Computed values

LDA gives a neutral Se-on-W antisite (Se_W) (next to 6 Se) in ordered WS₀.₅Se₁.₅ in P3m1, trigonal (24-atom cell, chemical potentials of the pure elements) (remark: doubtful: it includes the strain energy of another functional's geometry) a formation energy of 5.0 eV.
PBEsol gives Li3CrO4 in Pmn21 a highest spin moment of any atom of 0.902 μ_B.
In the lab, CdTe (phase not stated) shows an ionisation energy of 5.78 eV (p-type, quoted as hole affinity). PW91 gives the (101̄0) surface plane of wurtzite cadmium(II) telluride in P6₃mc, hexagonal (12.1 Å slab) an IP of 5.4 eV.
SevenNet-l3i5 (machine-learned potential) predicts that TaNb₂VP₄ in Cm, monoclinic has an enthalpy of formation of -0.9 eV atom⁻¹.
PBE predicts that the (112̄0) surface plane of Al₂CS in R3̄m, rhombohedral (9.6 Å slab) has an IP of 4.7 eV.
PBE+D3(BJ) gives Bi₃SbTe₆ in Cm, monoclinic a cell volume per atom of 33 Å3/atom.
PBE gives a neutral P-site vacancy (V_P) (next to 1 Cu and 3 Si) in CuSi₂P₃ in P3m1, trigonal (24-atom cell, chemical potentials of the pure elements) a formation energy of 1.0 eV.
PBE gives a neutral Si-on-Ge antisite (Si_Ge) in GeSi₂N₄ in Cc, monoclinic (28-atom cell, chemical potentials of the pure elements) a formation energy of -2.5 eV.
PBEsol predicts that Sb substituting for Si in B20 NiSi in P213 (1 in 16) has a lattice constant a of 4.518 angstrom, an average bond length at the dopant site (7 nearest neighbors) of 2.571 angstrom and a relative change in volume per atom of 3.419 %.
PBEsol gives the (112̄0) surface plane of LiGdSe₂ in R3̄m, rhombohedral (8.1 Å slab) a CBM depth below vacuum of 3.8 eV.
PBEsol predicts that ZrNi4Sn in F-43m has an electronic DOS in a window of about ±0.4 eV centered on the Fermi energy of 0.874 states/eV per atom.
r2SCAN gives a neutral F-site vacancy (V_F) in fluorite calcium difluoride (periodic cell with 24 atoms) a mean outward displacement of first-shell atoms from the defect site of 0.015 angstrom and a largest displacement magnitude among host-lattice atoms of 0.015 angstrom.
PBEsol predicts that a neutral Ga-site vacancy (V_Ga) in CuPt-type In₀.₅Ga₀.₅As (periodic cell with 28 atoms) has a mean outward displacement of first-shell atoms from the defect site of -0.273 angstrom and a largest displacement magnitude among host-lattice atoms of 0.524 angstrom.
As measured, Cr3B4 (Immm) has a work function of 3.14 eV (298 K). LDA predicts that the (100) surface plane of Cr₃B₄ in Immm, orthorhombic (4.4 Å slab) (remark: doubtful) has an electron work function of 4.7 eV.
LDA predicts that the (112̄0) surface plane of BeGeAs₂ in R3m, rhombohedral (7.6 Å slab) has a CBM depth below vacuum of 5.0 eV.
HSE06 predicts that ordered AlAs₀.₅Sb₀.₅ in P3m1, trigonal has a theoretical largest gap near E_F of 1.176 eV and a theoretical energy gap between occupied and unoccupied states of 1.176 eV.
PW91 gives the (110) surface of TaAs in I41md (7.3 Å film) (remark: doubtful: it includes the strain energy of another functional's geometry) a surface energy γ of 1.8 J/m^2.
HSE06 predicts that the (112̄0) surface plane of Hg₃S₂Te in P3m1, trigonal (4.4 Å slab) has a theoretical minimum direct band gap of 2.022 eV.
r2SCAN+D3(BJ) predicts that NbWSSe₃ in P3m1, trigonal has an enthalpy of formation of -0.9 eV atom⁻¹.
In experiments on bulk MgSiO3 (enstatite, Pbca), the band gap is 8.8 eV (300 K, normal-incidence specular reflectance). PBE gives the (100) surface plane of magnesium metasilicate (MgSiO₃) in C2/m, monoclinic (20.7 Å slab) a theoretical minimum direct band gap of 3.325 eV.
PBE gives a Cl dopant on a Se site (Cl_Se) (site 1 of 3) in Pb₂Sn₄S₃Se₃ in Pm, monoclinic (sublattice concentration 1/6) (remark: doubtful: it includes the strain energy of another functional's geometry) a substitutional energy of -0.1 eV.
Experimentally, LiAsSe2 (Cc) has a volume of 21.74 Å³/atom (100 K, diffraction). PBEsol gives LiAsSe2 in Cc a cell volume per atom of 21 Å3/atom.
PET-OMat-S (machine-learned potential) gives ZnHg3Cd4Te8 in C2 an enthalpy of formation of -0.3 eV atom⁻¹.
PET-MAD-S 1.6 (machine-learned potential) gives Sc₂InN₃ in Immm, orthorhombic a cell volume per atom of 12 Å3/atom.
LAK gives a neutral Ga vacancy in GaPb3 in P63/mmc (24-atom cell) an electronic DOS in a window of about ±0.4 eV centered on the Fermi energy of 0.523 states/eV per atom.
PBE predicts that a Cu dopant on a Ru site (Cu_Ru) (next to 8 Ga) in Ru₆Ga₅Al in Pmmm, orthorhombic (x_Cu = 8.33%) has a lattice constant a of 3.031 angstrom, a b of 6.055 angstrom, a c-axis length of 9.024 angstrom, an average bond length at the dopant site (8 nearest neighbors) of 2.663 angstrom and a relative change in volume per atom of -0.088 %.
PBE+D3(BJ) gives HfZr2TiTe8 in P2/m an average distance between Hf and its 6 nearest neighbours of 2.863 angstrom and an average distance between Zr and its 6 nearest neighbours of 2.867 angstrom.
PBE+D3(BJ) predicts that the neutral Li interstitial (Liᵢ) in antifluorite dimagnesium germanide (Mg-rich case, periodic cell with 24 atoms) (remark: doubtful: it includes the strain energy of another functional's geometry) has a formation energy of -0.1 eV.
PBE+D3(BJ) gives a 2D sheet of TiSnS₂Se₂ in Pm, monoclinic (1-layer) a cleavage energy of 0.4 J/m^2.
revPBE predicts that the neutral N interstitial (Nᵢ) in PtNiAl₃ in Cm, monoclinic ((112̄0) biaxial strain ε = -0.5%, 30-atom cell, relative to the pure elements) (remark: doubtful: it includes the strain energy of another functional's geometry) has a formation energy of 1.0 eV.
Experiment gives TiAl (γ, P4/mmm) a density of 3.83 g/cm³. PBE gives TiAl in P-6m2 a lattice constant a of 2.883 angstrom, a c-axis length of 4.645 angstrom, a volumetric mass density of 3.719 g/cc, a mean distance to the closest neighbouring atom of 2.857 angstrom and a minimum nearest-neighbour distance of 2.857 angstrom.
r2SCAN predicts that a neutral Sr-site vacancy (V_Sr) (next to 6 Sn) in SrInSn in P6₃/mmc, hexagonal (periodic cell with 36 atoms) has a mean outward displacement of first-shell atoms from the defect site of -0.034 angstrom and a largest displacement magnitude among host-lattice atoms of 0.109 angstrom.